{"compound": "YAsV2O8", "space_group": "I-4m2", "method": "r2SCAN+D3(BJ)-ATM", "remark": "without LO-TO splitting", "highest phonon wavenumber at q = 0 (without LO–TO splitting) [cm⁻¹]": 938}
{"compound": "In2Au", "space_group": "Fm-3m", "system": "-0.8% uniaxial strain along [111]", "method": "HSE06 hybrid DFT", "remark": "without LO-TO splitting", "highest phonon wavenumber at q = 0 (without LO–TO splitting) [cm⁻¹]": 120}
{"compound": "HgCaBaSb2", "space_group": "Cmc21", "method": "r2SCAN meta-GGA", "remark": "without LO-TO splitting", "highest phonon wavenumber at q = 0 (without LO–TO splitting) [cm⁻¹]": 212}
{"compound": "Pb5C2Ge3", "space_group": "R3m", "system": "at 4 GPa", "method": "MACE-MPA-0 (machine-learned potential)", "remark": "without LO-TO splitting", "highest phonon wavenumber at q = 0 (without LO–TO splitting) [cm⁻¹]": 420}
{"compound": "In4BAs5", "space_group": "R3m", "method": "r2SCAN meta-GGA", "remark": "without LO-TO splitting", "highest phonon wavenumber at q = 0 (without LO–TO splitting) [cm⁻¹]": 613}
{"compound": "WHfGeSi3", "space_group": "P4mm", "method": "DFT (PBEsol)", "remark": "without LO-TO splitting", "highest phonon wavenumber at q = 0 (without LO–TO splitting) [cm⁻¹]": 355}
{"compound": "MoLaRa2O6", "space_group": "Fm-3m", "method": "PET-MAD-S 1.6 (machine-learned potential)", "remark": "without LO-TO splitting", "highest phonon wavenumber at q = 0 (without LO–TO splitting) [cm⁻¹]": 1179}
{"compound": "HgTe", "space_group": "F-43m", "system": "+2.4% biaxial strain in the (001) plane", "expt.": "HgTe (zinc blende, F-43m): highest zone-centre phonon 116 cm⁻¹ (film, 1.5 K, resonant Raman scattering)", "method": "r2SCAN meta-GGA", "remark": "without LO-TO splitting", "highest phonon wavenumber at q = 0 (without LO–TO splitting) [cm⁻¹]": 99}
{"compound": "AlCuCo2", "space_group": "Fm-3m", "method": "DFT (PBEsol)", "remark": "without LO-TO splitting", "highest phonon wavenumber at q = 0 (without LO–TO splitting) [cm⁻¹]": 348}
{"compound": "In2Cu2Co", "space_group": "P3m1", "system": "at 16 GPa", "method": "r2SCAN meta-GGA", "remark": "doubtful; without LO-TO splitting", "highest phonon wavenumber at q = 0 (without LO–TO splitting) [cm⁻¹]": 259}
{"compound": "Co2LiGe", "space_group": "Fm-3m", "method": "DFT (PBEsol)", "remark": "without LO-TO splitting", "highest phonon wavenumber at q = 0 (without LO–TO splitting) [cm⁻¹]": 511}
{"compound": "ordered Ga2.5Al0.5NP2", "space_group": "P3m1", "method": "r2SCAN meta-GGA", "remark": "without LO-TO splitting", "highest phonon wavenumber at q = 0 (without LO–TO splitting) [cm⁻¹]": 639}
{"compound": "Cu3Au-type Cu3Pd", "system": "at 1.5 GPa", "method": "r2SCAN meta-GGA", "remark": "without LO-TO splitting", "highest phonon wavenumber at q = 0 (without LO–TO splitting) [cm⁻¹]": 248}
{"compound": "GaPtMo6", "space_group": "Pm-3", "method": "DFT (PBEsol)", "remark": "without LO-TO splitting", "highest phonon wavenumber at q = 0 (without LO–TO splitting) [cm⁻¹]": 276}
{"compound": "Ti4N3", "space_group": "Cmmm", "method": "GFN1-xTB (tight binding)", "remark": "without LO-TO splitting", "highest phonon wavenumber at q = 0 (without LO–TO splitting) [cm⁻¹]": 402}
{"compound": "GaZnAl4", "space_group": "P4/mmm", "method": "DFT (PBEsol)", "remark": "without LO-TO splitting", "highest phonon wavenumber at q = 0 (without LO–TO splitting) [cm⁻¹]": 287}
{"compound": "Mg3HgZn4S8", "space_group": "P3m1", "method": "r2SCAN meta-GGA", "remark": "without LO-TO splitting", "highest phonon wavenumber at q = 0 (without LO–TO splitting) [cm⁻¹]": 409}
{"compound": "MgPt2Si2", "space_group": "C2/m", "method": "HSE12", "remark": "without LO-TO splitting", "highest phonon wavenumber at q = 0 (without LO–TO splitting) [cm⁻¹]": 438}
{"compound": "BiCaSbF8", "space_group": "Cm", "method": "PET-MAD-S 1.6+D3(BJ) (machine-learned potential)", "remark": "without LO-TO splitting", "highest phonon wavenumber at q = 0 (without LO–TO splitting) [cm⁻¹]": 590}
{"compound": "LaBaI5", "space_group": "C2/c", "method": "PET-MAD-S 1.6 (machine-learned potential)", "remark": "without LO-TO splitting", "highest phonon wavenumber at q = 0 (without LO–TO splitting) [cm⁻¹]": 137}
{"compound": "ordered Ba0.5Ca0.5F", "space_group": "R-3m", "system": "-0.8% uniaxial strain along [11-20]", "method": "SevenNet-l3i5+D3(BJ) (machine-learned potential)", "remark": "without LO-TO splitting", "highest phonon wavenumber at q = 0 (without LO–TO splitting) [cm⁻¹]": 319}
{"compound": "ordered Mg0.25Hg0.75Se0.25Te0.75", "space_group": "R3m", "method": "DFT-LDA", "remark": "without LO-TO splitting", "highest phonon wavenumber at q = 0 (without LO–TO splitting) [cm⁻¹]": 268}
{"compound": "Mo2WTa3", "space_group": "P4/mmm", "method": "PET-OMat-S (machine-learned potential)", "remark": "without LO-TO splitting", "highest phonon wavenumber at q = 0 (without LO–TO splitting) [cm⁻¹]": 219}
{"compound": "CuPd2Ti", "space_group": "I4/mmm", "method": "DFT (PBEsol)", "remark": "without LO-TO splitting", "highest phonon wavenumber at q = 0 (without LO–TO splitting) [cm⁻¹]": 227}
{"compound": "ordered In0.25Ga0.5Al0.25As", "space_group": "P3m1", "method": "PET-MAD-S 1.6 (machine-learned potential)", "remark": "without LO-TO splitting", "highest phonon wavenumber at q = 0 (without LO–TO splitting) [cm⁻¹]": 369}
{"compound": "HfMoSe2Te2", "space_group": "P-6m2", "method": "rVV10", "remark": "without LO-TO splitting", "highest phonon wavenumber at q = 0 (without LO–TO splitting) [cm⁻¹]": 297}
{"compound": "ordered Mg0.2Hg0.8S0.2Te0.8", "space_group": "Imm2", "method": "PET-MAD-S 1.6 (machine-learned potential)", "remark": "without LO-TO splitting", "highest phonon wavenumber at q = 0 (without LO–TO splitting) [cm⁻¹]": 300}
{"compound": "CuAg2AsSe4", "space_group": "I-4", "method": "r2SCAN meta-GGA", "remark": "without LO-TO splitting", "highest phonon wavenumber at q = 0 (without LO–TO splitting) [cm⁻¹]": 244}
{"compound": "AsAt3", "space_group": "R-3", "system": "at 6 GPa", "method": "HSE06+D3", "remark": "without LO-TO splitting", "highest phonon wavenumber at q = 0 (without LO–TO splitting) [cm⁻¹]": 203}
{"compound": "CrP2", "space_group": "P63/mmc", "method": "DFT (PBEsol)", "remark": "without LO-TO splitting", "highest phonon wavenumber at q = 0 (without LO–TO splitting) [cm⁻¹]": 601}
{"compound": "KGeSb", "space_group": "R3m", "method": "SG4", "remark": "without LO-TO splitting", "highest phonon wavenumber at q = 0 (without LO–TO splitting) [cm⁻¹]": 219}
{"compound": "WNb3", "space_group": "Pm-3n", "system": "+3.38% shear strain between [001] and [110]", "method": "PET-OMat-S (machine-learned potential)", "remark": "without LO-TO splitting", "highest phonon wavenumber at q = 0 (without LO–TO splitting) [cm⁻¹]": 297}